According to r2SCAN+rVV10, trigonal BaIn6Br8 (P-3, trigonal) has a theoretical smallest valence-to-conduction band separation at the same k-point of 2.22 eV.
At the r2SCAN+rVV10 level, rhombohedral LiAgPb2Br6 (R3, rhombohedral) shows a theoretical smallest valence-to-conduction band separation at the same k-point of 3.36 eV and a theoretical band gap with SOC of 2.46 eV.
According to HSE06, CoC4N2H4Cl2 (Cmmm) has a theoretical smallest valence-to-conduction band separation at the same k-point of 3.10 eV.
At the HSE06 level, Na2Sc2PaSe6 (C2/m) shows a theoretical smallest valence-to-conduction band separation at the same k-point of 1.74 eV.
According to HSE06, tetragonal La2YbS4 (I-42d, tetragonal) has a theoretical smallest valence-to-conduction band separation at the same k-point of 1.73 eV, a theoretical band gap with SOC of 1.20 eV and a theoretical minimum vertical band gap in the presence of SOC of 1.20 eV.
According to r2SCAN, monoclinic SmPO4 (remark: 4f levels left out) has a theoretical smallest valence-to-conduction band separation at the same k-point of 6.48 eV.
At the HSE06 level, orthorhombic Sc2InPuO8 (Cmmm, orthorhombic) shows a theoretical smallest valence-to-conduction band separation at the same k-point of 2.66 eV.
At the HSE06 level, rhombohedral K2Ac2IrO7 (R-3c, rhombohedral) shows a theoretical smallest valence-to-conduction band separation at the same k-point of 1.94 eV.
According to HSE06, monoclinic CsCrP2S7 (C2, monoclinic) has a theoretical smallest valence-to-conduction band separation at the same k-point of 3.16 eV.
According to r2SCAN+rVV10, orthorhombic Cs2CeS3 (Cmcm, orthorhombic) has a theoretical smallest valence-to-conduction band separation at the same k-point of 1.41 eV.
According to HSE06, tetragonal RbPrTe4 (P4/nbm, tetragonal) (remark: 4f levels left out) has a theoretical smallest valence-to-conduction band separation at the same k-point of 1.57 eV, a theoretical band gap with SOC of 0.76 eV and a theoretical minimum vertical band gap in the presence of SOC of 1.51 eV.
According to HSE06, trigonal PbScInBr6 (P312, trigonal) has a theoretical smallest valence-to-conduction band separation at the same k-point of 3.37 eV, a theoretical band gap with SOC of 3.03 eV and a theoretical minimum vertical band gap in the presence of SOC of 3.15 eV.
According to HSE06, monoclinic C14H12O6S3 (C2/c, monoclinic) has a theoretical smallest valence-to-conduction band separation at the same k-point of 2.47 eV and a theoretical band gap with SOC of 2.47 eV.
According to HSE06, triclinic TlMoH2Br8 (P-1, triclinic) has a theoretical smallest valence-to-conduction band separation at the same k-point of 1.07 eV.
According to HSE06, NiAsO4 (I41md) has a theoretical smallest valence-to-conduction band separation at the same k-point of 1.55 eV.
According to HSE06, trigonal EuPa2O6 (P-3m1, trigonal) has a theoretical smallest valence-to-conduction band separation at the same k-point of 0.26 eV.
At the HSE06 level, Cs5PaS5 (C2) shows a theoretical smallest valence-to-conduction band separation at the same k-point of 3.18 eV, a theoretical band gap with SOC of 2.93 eV and a theoretical minimum vertical band gap in the presence of SOC of 2.94 eV.
At the HSE06 level, tetragonal SrTiNiAs2 (I-4m2, tetragonal) shows a theoretical smallest valence-to-conduction band separation at the same k-point of 0.61 eV, a theoretical band gap with SOC of 0.45 eV and a theoretical minimum vertical band gap in the presence of SOC of 0.58 eV.
According to r2SCAN+rVV10, orthorhombic Ba2MnUTe5 (Cmc21, orthorhombic) has a theoretical smallest valence-to-conduction band separation at the same k-point of 0.54 eV and a theoretical band gap with SOC of 0.25 eV.
According to HSE06, tetragonal Fe2Si3 (P-4c2, tetragonal) has a theoretical smallest valence-to-conduction band separation at the same k-point of 1.16 eV.
At the r2SCAN level, Rb4PoO4 (P-1) shows a theoretical smallest valence-to-conduction band separation at the same k-point of 2.65 eV and a theoretical band gap with SOC of 2.51 eV.
According to r2SCAN, orthorhombic Dy3InS6 (Pnnm, orthorhombic) (remark: 4f levels left out) has a theoretical smallest valence-to-conduction band separation at the same k-point of 1.33 eV.
According to HSE06, rhombohedral Bi2TeS2 (R3m, rhombohedral) has a theoretical smallest valence-to-conduction band separation at the same k-point of 1.15 eV, a theoretical band gap with SOC of 0.31 eV and a theoretical minimum vertical band gap in the presence of SOC of 0.31 eV.
According to HSE06, UOS (P4/nmm) has a theoretical smallest valence-to-conduction band separation at the same k-point of 0.89 eV.
At the HSE06 level, In2HfI4Br2 (C2/m) shows a theoretical smallest valence-to-conduction band separation at the same k-point of 2.91 eV, a theoretical band gap with SOC of 2.61 eV and a theoretical minimum vertical band gap in the presence of SOC of 2.76 eV.
According to HSE06, trigonal LiBaLaCl6 (P-31c, trigonal) has a theoretical smallest valence-to-conduction band separation at the same k-point of 6.61 eV and a theoretical band gap with SOC of 6.48 eV.
According to GW (G₀W₀@r2SCAN), triclinic Bi3SbO7 (P-1, triclinic) has a theoretical smallest valence-to-conduction band separation at the same k-point of 3.95 eV, a quasiparticle weight at the valence band maximum of 0.77, a quasiparticle weight at the conduction band minimum of 0.82, a theoretical band gap with SOC of 3.58 eV and a theoretical minimum vertical band gap in the presence of SOC of 3.71 eV. In experiments on Bi3SbO7 (P-1), the band gap is 2.71 eV (powder, UV-vis diffuse reflectance).
According to HSE06, tetragonal LiZnPSe4 (I-4, tetragonal) has a theoretical smallest valence-to-conduction band separation at the same k-point of 3.06 eV and a theoretical band gap with SOC of 2.59 eV.
At the HSE06 level, trigonal NaCaBiBr6 (P-31c, trigonal) shows a theoretical smallest valence-to-conduction band separation at the same k-point of 4.57 eV, a theoretical band gap with SOC of 3.37 eV and a theoretical minimum vertical band gap in the presence of SOC of 3.41 eV.
At the HSE06 level, trigonal YAcNpO6 (P-31c, trigonal) shows a theoretical smallest valence-to-conduction band separation at the same k-point of 3.98 eV.
At the HSE06 level, orthorhombic BaTeO3 (Pnma, orthorhombic) shows a theoretical smallest valence-to-conduction band separation at the same k-point of 4.78 eV, a theoretical band gap with SOC of 4.72 eV and a theoretical minimum vertical band gap in the presence of SOC of 4.76 eV. Measurements on BaTeO3 (P21/m) find a smallest direct gap of 3.8 eV (powder, diffuse reflectance) and a band gap of 3.7 eV (powder, diffuse reflectance).
At the HSE06 level, monoclinic C10H8N2 (P21/c, monoclinic) shows a theoretical smallest valence-to-conduction band separation at the same k-point of 4.03 eV and a theoretical band gap with SOC of 4.03 eV.